Q: What does r2SCAN meta-GGA give for AuTlTe2 in I-4m2 (-1.5% biaxial strain in the (001) plane)?
A: The mean atomic volume is 30 Å^3/atom.

Task: estimate the GGA-PBEsol result for BeSeO4 in I-4.
Answer: mean atomic volume 13 Å^3/atom

Task: estimate the PBE+D3(BJ) result for SrHgPBr in Pmm2, #25 (-2% uniaxial strain along [010]).
Answer: mean atomic volume 29 Å^3/atom

Task: estimate the GGA-PBEsol result for SrInAs in P3m1.
Answer: mean atomic volume 29 Å^3/atom

Task: estimate the GGA-PBEsol result for AuCu3-type ScGa3.
Answer: mean atomic volume 17 Å^3/atom
In experiments on it, the volume is 17.17 Å³/atom (diffraction).

Q: What does PET-MAD-S 1.6 (machine-learned potential) give for ZrTi2Cd2Sn2 in Fmmm, #69?
A: The mean atomic volume is 20 Å^3/atom.

Q: What does PET-OMAD-S (machine-learned potential) give for InGa2AlO6 in R3, #146 (R3 order with 50% unlike pairs)?
A: The mean atomic volume is 10 Å^3/atom.

Q: What does MACE-MPA-0 (machine-learned potential) give for W4Ag in Fmmm?
A: The mean atomic volume is 16 Å^3/atom.

Q: What does GGA-PBEsol give for Ni4HfZrSi4 in Cmmm, #65 (+0.5% uniaxial strain along [010])?
A: The mean atomic volume is 13 Å^3/atom.

Q: What does PBE+D3(BJ) give for Janus SnSSe in P3m1, #156 (+2.4% biaxial strain in the (0001) plane)?
A: The mean atomic volume is 25 Å^3/atom.

Task: estimate the AM05 result for BePbSSe in R3m (remark: doubtful: it relaxed to a cell whose proportions differ from the given one's by over 8%).
Answer: mean atomic volume 23 Å^3/atom

Q: What does GGA-PBE give for lead metasilicate (PbSiO3) in Pm-3m, #221?
A: The mean atomic volume is 11 Å^3/atom.
As measured, PbSiO3 (P2/c) has a volume of 14.79 Å³/atom (diffraction).

Q: What does SevenNet-0 (machine-learned potential) give for KYZr2O6 in Amm2, #38?
A: The mean atomic volume is 15 Å^3/atom.

Q: What does PBE+D3(BJ) give for InGaZnO4 in R3m (-1.5% biaxial strain in the (0001) plane)?
A: The mean atomic volume is 12 Å^3/atom.

Task: estimate the GGA-PBEsol result for Sc6VTe2 in P-62m, #189.
Answer: mean atomic volume 22 Å^3/atom

Task: estimate the PBE+D3(BJ) result for W3MoS8 in P-6m2, #187 (-1.5% biaxial strain in the (0001) plane).
Answer: mean atomic volume 17 Å^3/atom

Task: estimate the GGA-PBEsol result for otavite (cadmium carbonate) in R-3c, #167 (+4.5% biaxial strain in the (0001) plane).
Answer: mean atomic volume 12 Å^3/atom
Experiment gives unstrained CdCO3 (R-3c) a volume of 11.39 Å³/atom (diffraction).

Task: estimate the DFT-LDA result for RuFe3Si4 in R3, #146.
Answer: mean atomic volume 11 Å^3/atom

Task: estimate the GGA-PBEsol result for cobalt (Co) in Fm-3m, #225.
Answer: mean atomic volume 10 Å^3/atom
When it is measured, the volume is 11.17 Å³/atom (diffraction).

Q: What does DFT-LDA give for LaH2F in P6/mmm, #191 (+0.8% uniaxial strain along [11-20])?
A: The mean atomic volume is 17 Å^3/atom.

Task: estimate the GGA-PBEsol result for Al2GaN3 in I4/mmm, #139.
Answer: mean atomic volume 9 Å^3/atom

Q: What does GGA-PBEsol give for Ga2PAs in P3m1, #156 (+1.6% biaxial strain in the (0001) plane)?
A: The mean atomic volume is 22 Å^3/atom.

Q: What does SevenNet-0 (machine-learned potential) give for beta′-NbRu (-1% uniaxial strain along [110])?
A: The mean atomic volume is 16 Å^3/atom.
When unstrained NbRu (P4/mmm) is measured, the volume is 15.88 Å³/atom (diffraction).

Q: What does SCAN give for rock salt indium arsenide in Fm-3m, #225 (+1.6% biaxial strain in the (111) plane)?
A: The mean atomic volume is 23 Å^3/atom.
Experiment gives unstrained InAs (F-43m) a volume of 27.79 Å³/atom (diffraction).

Task: estimate the GGA-PBE result for NaNbOH3 in P-1, #2 (at 3 GPa).
Answer: mean atomic volume 11 Å^3/atom

Task: estimate the GGA-PBE result for Lu5Ni2Bi in I4/mcm.
Answer: mean atomic volume 24 Å^3/atom

Task: estimate the rigid-ion Morse (force field) result for germania (GeO2) in Fm-3m, #225 (at 6 GPa).
Answer: mean atomic volume 9 Å^3/atom
When GeO2 (P42/mnm) at ambient pressure is measured, the volume is 9.26 Å³/atom (diffraction).

Q: What does CHGNet 0.3.0 (machine-learned potential) give for RuCoCuAl3 in Amm2, #38 (-2.4% uniaxial strain along [100])?
A: The mean atomic volume is 13 Å^3/atom.

Q: What does SevenNet-l3i5 (machine-learned potential) give for LAO (LaAlO3) in P3m1, #156?
A: The mean atomic volume is 14 Å^3/atom.
As measured, LaAlO3 (Pm-3m) has a volume of 11.08 Å³/atom (diffraction).

Task: estimate the MACE-MPA-0 (machine-learned potential) result for Cu2CdSnO4 in P-3m1.
Answer: mean atomic volume 15 Å^3/atom

Q: What does rev-vdW-DF2 give for manganese chloride (MnCl2) in C2/m, #12 (+1% uniaxial strain along [100])?
A: The mean atomic volume is 22 Å^3/atom.

Task: estimate the GGA-PBEsol result for MgNi2P in Pnma (+1% uniaxial strain along [001]).
Answer: mean atomic volume 12 Å^3/atom